Calculated properties

Within r²SCAN, YBiO2Cl2 in P4mm is found to have a volume of 18 Å³/atom. Be2GeSe4 in I-4 was studied in r²SCAN+rVV10, where its volume equals 20 Å³/atom. Within r²SCAN+rVV10, Tl2ZrB6O12 in R-3 is found to have a volume of 12 Å³/atom. As measured, PrRh3B2 (P6/mmm) has a volume of 13.37 Å³/atom (diffraction). PrRh3B2 in P6/mmm was studied in r²SCAN, where its volume equals 14 Å³/atom. Within r²SCAN, Pt3Cu2Ga in C2/m is found to have a volume of 14 Å³/atom. TbTh2Al5Ge2 in Cmmm (no spin) was studied in r²SCAN, where its volume equals 22 Å³/atom. Within r²SCAN, ScWC2 in R-3m is found to have a volume of 11 Å³/atom. SrSm4S5F5 in I4/mmm was studied in r²SCAN, where its volume equals 18 Å³/atom. UAl4 in Cmmm was studied in r²SCAN, where its volume equals 19 Å³/atom. In the lab, Ta5Si3 (I4/mcm) shows a volume of 15.44 Å³/atom (diffraction). alpha-Ta5Si3 in I4/mcm was studied in r²SCAN, where its volume equals 16 Å³/atom. LaYAl2O6 in R32 was studied in r²SCAN, where its volume equals 11 Å³/atom. Within r²SCAN+rVV10, CuGaSiSe4 in I-4 is found to have a volume of 23 Å³/atom. Within r²SCAN+rVV10, NaTaTe2 in Cm is found to have a volume of 26 Å³/atom. Within r²SCAN, LaAl2 in P6/mmm is found to have a volume of 26 Å³/atom. Ba2Br4·H2O in Pmm2 was studied in r²SCAN, where its volume equals 26 Å³/atom. Within r²SCAN+rVV10, Cd3O2Cl2 in P21/c is found to have a volume of 19 Å³/atom. Within r²SCAN, MgAlCH in P3m1 is found to have a volume of 11 Å³/atom. BaAgSF in P4/nmm was studied in r²SCAN, where its volume equals 21 Å³/atom. Within r²SCAN+rVV10, LaIrGe in P4/nmm is found to have a volume of 22 Å³/atom. Within r²SCAN+rVV10, Na3Y8Ir9 in P4/mmm is found to have a volume of 21 Å³/atom. Within PBEsol, LaMg3P3 in P63/mmc is found to have a volume of 23 Å³/atom. Within r²SCAN+rVV10, CaInAlTe4 in P4/nbm is found to have a volume of 33 Å³/atom. Li3ErCl6 in P321 was studied in r²SCAN+rVV10, where its volume equals 21 Å³/atom. Within PBE, SrNiSn2 in Cmcm is found to have a volume of 25 Å³/atom.